Simulation summary

monoclinic Li2MoO3(TeO3) [No. 14], on the r2SCAN structure / DD-RSH-CAM with spin-orbit coupling / theoretical least direct gap 5.50 eV
tetragonal copper iron selenide (CuFeSe2) [No. 111] / rev-vdW-DF2 / theoretical least direct gap 0.50 eV
hexagonal Hg3AsS4Cl [No. 186], on the r2SCAN structure / GLLB-SC / theoretical least direct gap 2.88 eV
MgIn2S4 [Imma], on the r2SCAN structure / r²SCAN0 / theoretical least direct gap 2.96 eV
tetragonal vanadium molybdenum oxide (VMoO5) [No. 85], on the r2SCAN+U+rVV10 structure / LC-ωPBE / theoretical least direct gap 8.92 eV [observed: optical gap = 0.9 eV (direct allowed extrapolation, lower of two edges, photoacoustic spectroscopy)]
β-K3AlF6 [I4/m] / B3LYP / theoretical least direct gap 8.77 eV
cubic FeS2 / r²SCAN0 / theoretical least direct gap 4.07 eV
NaCl-type KBr, on the r2SCAN+rVV10 structure / G₀W₀@HSE06 / theoretical least direct gap 7.71 eV [observed: band gap = 7.4 eV (rock salt, mostly low-temperature values)]
RbSn2Br5 [I4/mcm], on the r2SCAN+rVV10 structure / B3LYP / theoretical least direct gap 3.70 eV [observed: optical gap = 3.2 eV (powder, optical spectroscopy)]
monoclinic barium aluminum selenide (BaAl4Se7) [No. 7], on the r2SCAN+rVV10 structure / DD-r²SCANH with spin-orbit coupling / theoretical least direct gap 3.95 eV
orthorhombic barium yttrium gallium telluride (Ba2YGaTe5) [No. 36], on the r2SCAN+rVV10 structure / HISS / theoretical least direct gap 1.30 eV [observed: band gap = 1.08 eV (powder, diffuse reflectance)]
beta-BeI2 / vdW-DF3-opt2 / theoretical least direct gap 3.73 eV
hexagonal BiTeCl [No. 186], on the r2SCAN+rVV10 structure / HSE / theoretical least direct gap 1.84 eV [observed: band gap = 0.7 eV (polar hexagonal layered, optical spectroscopy)]
α-BiB3O6 / HSEsol / theoretical least direct gap 5.84 eV
K2Si4O9 wadeite / B3LYP / theoretical least direct gap 7.15 eV
orthorhombic Tl2SeO4 [No. 62] / r²SCAN0 (remark: it relaxed far from the starting structure) / theoretical least direct gap 5.70 eV
delafossite LaCuO2 [R-3m] / r²SCAN0 / theoretical least direct gap 4.81 eV
monoclinic Cs2ZnGe3S8 [No. 14] / B3LYP (remark: it relaxed far from the starting structure) / theoretical least direct gap 3.66 eV
CsCl-type CsBr [No. 221] / HSEsol / theoretical least direct gap 5.63 eV [observed: band gap = 7.3 eV (CsCl type, mostly low-temperature values)]
cubic CaZrO3 / r²SCAN0 / theoretical least direct gap 6.52 eV
monoclinic Pr2Te4O11 [No. 15], on the r2SCAN structure / TASK (remark: 4f levels left out) / theoretical least direct gap 4.75 eV
rock-salt CdO / B3LYP / theoretical least direct gap 2.36 eV [observed: smallest direct gap = 2.2 eV]
cubic RbBH4 [No. 216] / r²SCAN+D3 / theoretical least direct gap 6.56 eV
tetragonal copper cobalt tin sulfide (Cu2CoSnS4) [No. 121] / optB88-vdW / theoretical least direct gap 0.11 eV